DFT-r2SCAN predicts that TlTaO3 [Pm-3m] has a K0 of 209 GPa. DFT-r2SCAN predicts that Rb3Ag2H4I4F5 [No. 111] has a K0 of 17 GPa. r2SCAN+rVV10 predicts that Rb3VSe3S [Pnma] has a K0 of 20 GPa. DFT-r2SCAN gives Ca2NiAu [Amm2] a K0 of 50 GPa. DFT-PBEsol gives Ru10Ir17 [No. 216] a K0 of 372 GPa. DFT-r2SCAN predicts that Cu2Mg9Zn14Te24 [No. 6] has a K0 of 45 GPa. r2SCAN+rVV10 gives BaHgTe2 [No. 29] a K0 of 19 GPa. r2SCAN+rVV10 gives KSc4Zr6C9F2 [No. 166] a K0 of 155 GPa. DFT-r2SCAN predicts that Li7AgGa8Te16 [P-4] has a K0 of 31 GPa. r2SCAN+rVV10 predicts that AgCd2GaTe4 [No. 121] has a K0 of 46 GPa. r2SCAN+rVV10 predicts that Bi2BeTaVO9 [No. 8] has a K0 of 155 GPa. DFT-r2SCAN gives Ti3InB [No. 221] a K0 of 131 GPa. DFT-r2SCAN gives Na2(NO2)(NO3) [No. 5] a K0 of 23 GPa. DFT-r2SCAN predicts that CaHfAs2 [No. 166] has a K0 of 78 GPa. DFT-r2SCAN predicts that Cs2Zn3Te2S2 [Ima2] has a K0 of 24 GPa. r2SCAN+rVV10 predicts that Li2BaBi4O12 [C2/m] has a K0 of 77 GPa. As measured, ZrO2 (ZrO2 type, 7-coordinated, P21/c) has a bulk modulus of 210 GPa. r2SCAN+rVV10 predicts that zirconium oxide (ZrO2) [No. 164] has a K0 of 72 GPa. DFT-r2SCAN gives K3CuGeSi3 [No. 31] a K0 of 23 GPa. DFT-r2SCAN predicts that Ti4WSi5As5 [No. 85] has a K0 of 145 GPa. r2SCAN+U predicts that Li2HfWO6 [No. 146] has a K0 of 129 GPa. When Zn3V2O8 (Cmce) is measured, the bulk modulus is 115 GPa (powder, high-pressure XRD to 15 GPa). r2SCAN+U predicts that Zn3V2O8 [P4332] has a K0 of 124 GPa. DFT-r2SCAN predicts that Fe2MnGa [No. 11] has a K0 of 136 GPa. DFT-PBEsol gives strontium scandate (SrSc2O4) [No. 227] a K0 of 137 GPa. DFT-r2SCAN gives ScZr7Al6 [P-6m2] a K0 of 109 GPa.